Computed values

GaAg2LuO4 (space group P-1) (P-1 order) was studied in r2SCAN, where its electron band mass equals 0.41 m0.
FeGaO3 (space group Pm-3m) was studied in PBE+U, where its density of electronic states g(E) within roughly 0.2 eV on either side of the Fermi level equals 0.372 states/eV per atom, its spin polarization near the Fermi level equals 8.91 % and its largest local spin magnetic moment μ_spin equals 3.810 Bohr magnetons. Experimentally, FeGaO3 (Pna21) has an ordered moment of 4.5 μB (for Fe, Fe2 site).